First-principles data

Nb2CBi2 (R-3m) by r²SCAN+rVV10 → total magnetic moment per atom 0.0 Bohr magnetons per atom
CoPtS2Br2 (R-3m) by r²SCAN+rVV10 → density 6.14 g cm⁻³, cohesive energy of the solid 3.88 eV/atom
ordered Fe3In0.5Ga0.5H (Fm-3m) by r2SCAN → density 8.01 g cm⁻³, energy relative to the most stable decomposition products 65 meV per atom, cohesive energy of the solid 3.78 eV/atom, total density of states (TDOS) at E_F 0.31 per eV per atom
Fe-Ni-Ga compound FeNi6Ga (P4/mmm) by r2SCAN → average volume per atom 11 Å3/atom
ordered Ta2.5Nb0.5Mn3C (I41md), double counting: fixed, kelvin: 600 by PBEsol+DMFT at 600 K with a fixed double counting → magnetic-ion character at the poorer band edge in DMFT, set to 0 if gapless or if a wide band determines the gap 0.0 %
Gd-Mg-Sn compound Gd2MgSn2 (P4/mbm) by r2SCAN → density 7.08 g cm⁻³, energy relative to the most stable decomposition products 6 meV per atom, cohesive energy of the solid 3.96 eV/atom, total density of states (TDOS) at E_F 0.29 per eV per atom
Ti-Nb-Al compound Ti3NbAl2 (P-3m1) by r2SCAN → bulk modulus 130 GPa
potassium bismuth vanadium oxide (KBiV2O6) (I4mm) by r²SCAN+U → total magnetic moment per atom 0.0 Bohr magnetons per atom
BaThCl6 (P-6) by r²SCAN+rVV10 → calculated bandgap 4.0 eV
MnNbBr6 (R-3) by r²SCAN+U+rVV10 → formation energy from the elements -1.0 eV/atom
Na2Cu4S3 (P-31m) by r²SCAN+rVV10 → average volume per atom 18 Å3/atom [experimental value: Na2Cu4S3 (C2/m): volume 16.50 Å³/atom (diffraction)]
thallium zinc bromide (Tl2ZnBr4) (P212121) by r²SCAN+rVV10 → total magnetic moment per atom 0.0 Bohr magnetons per atom
C2HN3 (Cmc21) by r2SCAN → density 3.22 g cm⁻³, energy relative to the most stable decomposition products 336 meV per atom, cohesive energy of the solid 5.07 eV/atom
Ag2CuF6 (P21/c) by r2SCAN → total magnetic moment per atom 0.1 Bohr magnetons per atom
KBaPO4 (I-4) by PBE → calculated bandgap 4.2 eV
potassium chromium ruthenium oxide (KCr2RuO6) (C2221) by r2SCAN → average volume per atom 14 Å3/atom